DFT results

C16 Al<sub>2</sub>Cu, Ni-for-Al substitution, Ni doping level: 6.25% by HSE -> N(E) within ~0.4 eV of E<sub>F</sub> 0.277 states/eV per atom
monoclinic SrCu<sub>2</sub>In<sub>5</sub>(001) slab in C2/m, #12, 12.1-Å-thick slab by GGA-PBEsol -> work function φ 4.25 eV
WV2O6 in P42/mnm by HSE -> maximum local spin moment 1.627 μ_B; vs measured: ordered moment = 0.9 μB (for V, neutron powder diffraction)
KAuSe in Cmcm, (010) surface, 12.2 Å film by GGA-PBEsol -> ionisation energy 4.36 eV
orthorhombic CsPb<sub>2</sub>Cl<sub>5</sub>(100) slab in Immm, #71, 4.3-Å-thick slab by HSE -> ionisation energy 6.81 eV
MnP-type WP in Pnma, Pb substituting for W, 1 in 16 by HSE -> N(E) within ~0.4 eV of E<sub>F</sub> 0.373 states/eV per atom
hexagonal MoN in P6<sub>3</sub>/mmc, #194, Na-for-Mo substitution (site 1 of 2), Na doping level: 25% by GGA-PBEsol -> N(E) within ~0.4 eV of E<sub>F</sub> 0.199 states/eV per atom
Y4AlSe2 in Cmcm, (110) surface, 7.6 Å film by GGA-PBEsol -> E<sub>surf</sub> 1.14 J m-2